{"compound": "orthorhombic NbCo2Ni", "space_group": "Pmm2", "method": "PBEsol", "magnetic moment per atom [Bohr magnetons per atom]": 0.57}
{"compound": "orthorhombic CdMnZnS3", "space_group": "Imm2", "system": "under biaxial strain of +1.5% in the (001) plane, other dimensions fixed", "method": "PBE+U", "magnetic moment per atom [Bohr magnetons per atom]": 0.00}
{"compound": "cubic CoAl", "space_group": "Pm-3m", "system": "at the lattice parameters of IrAl", "method": "LDA", "magnetic moment per atom [Bohr magnetons per atom]": 0.00}
{"compound": "CoNi3", "space_group": "Cmmm", "system": "-2% biaxial strain in the (001) plane", "experimental value": "unstrained CoNi3 (alloy, Fm-3m): saturation moment per atom = 0.9625 μB (magnetic induction)", "method": "r2SCAN", "magnetic moment per atom [Bohr magnetons per atom]": 0.99}